As measured, PbSe (Fm-3m) has a volume of 28.67 Å³/atom (298 K, diffraction).
Task: estimate the DFT-LDA result for clausthalite (PbSe).
Answer: mean atomic volume 27 Å^3/atom

Task: estimate the DFT (PBEsol) result for ordered SnS1.75Te0.25 in R3m (+1% isotropic strain within the (0001) plane).
Answer: perpendicular strain ε_⊥ along the (0001) normal -0.501 %

Q: What does PBE+D3(BJ) give for In4Al2P5Sb in Pm (-1.5% uniaxial strain along [001])?
A: The mean atomic volume is 25 Å^3/atom.

Task: estimate the PET-OMAD-S (machine-learned potential) result for rock salt GaN.
Answer: total energy per atom referenced to the wurtzite (B4) structure 430.0 meV/atom

Q: What does DFT (PBEsol) give for Cs2TeBr3I3 in R3m (remark: doubtful)?
A: The reciprocal of the direction-averaged inverse hole effective mass is 1.364 m_0.

Q: What does DFT (PBE) give for IrPtSi2 in P21/m (+2% biaxial strain in the (010) plane)?
A: The lattice constant a is 5.582 Å, the lattice constant b is 3.514 Å, the lattice parameter c is 6.217 Å, the mass density is 12.08 g/cc, the average distance from each atom to its closest neighbor is 2.432 Å and the minimum distance from Ir to its nearest neighbors is 2.417 Å.

Q: What does DFT-LDA give for MoCo2Al in Fm-3m (-1.5% [001] uniaxial strain)?
A: The total magnetic moment per atom is 0.4 Bohr magnetons per atom.

Q: What does SevenNet-l3i5 (machine-learned potential) give for ordered W0.5Mo0.5N in Imm2 (+0.5% [100] uniaxial strain)?
A: The mean atomic volume is 10 Å^3/atom.